1. SiTi (Fm-3m), -1.5% biaxial strain in the (001) plane: PET-MAD-S 1.6 (machine-learned potential) mean atomic volume 15.7 Å³ per atom
2. ordered Hf0.5Zr0.25Ti0.25O2 (Pmm2, #25), -2% biaxial strain parallel to (001): PBE longest Zr–neighbour distance in the first coordination sphere 2.169 angstrom, strain along the (001) plane normal 3.165 %
3. quartz-type BeF2 (P3_121, #152): r2SCAN CBM effective mass 0.63 m_0
4. ordered Ge0.5Si0.5C (P6_3mc, #186), same cell size and shape as SnSiC2: PBE modulus of rigidity (Hill average) 126.6 GPa, E_Hill 254.7 GPa, elastic stiffness c11 270.0 GPa, elastic stiffness c12 6.85 GPa, elastic stiffness c13 -11.85 GPa
5. AlB2N3 (Cmc2_1, #36), [010]–[001] shear strain: +1.2%: PET-OMat-S (machine-learned potential) E_strain 0.811 meV/atom, τ_shear 2.921 GPa
6. La2ScInO6 (P2_1/c, #14): MACE-MPA-0 (machine-learned potential) modulus of rigidity (Hill average) 67.17 GPa, E_Hill 175.3 GPa
7. σ-Ni2P2O7 (P21/c): PET-OMat-S (machine-learned potential) (remark: not the ground state) mean atomic volume 10.7 Å³ per atom; vs expt.: volume 10.71 Å³/atom (diffraction)
8. PbSnCl6 (Pmma, #51): rVV10 (remark: doubtful) density of states within about 0.4 eV of the Fermi energy 0.604 states/eV per atom
9. Au3Cu3Sn2 (Amm2): PET-OMat-S (machine-learned potential) (remark: without LO-TO splitting) highest phonon wavenumber at q = 0 (without LO–TO splitting) 172 cm-1
10. Cd2ZnSe3 (I-4m2, #119), -1% biaxial strain parallel to (001): PBE CBM effective mass 0.06 m_0
11. ZrI4 (P2/c, #13), uniaxially strained by +2.4% along [100]: PET-OMAD-S+D3(BJ) (machine-learned potential) mean atomic volume 35.8 Å³ per atom
12. NbWS2Se2 (P-6m2, #187), 0.5 GPa: PBE+D3(BJ) density of states within about 0.2 eV of the Fermi energy 0.475 states/eV per atom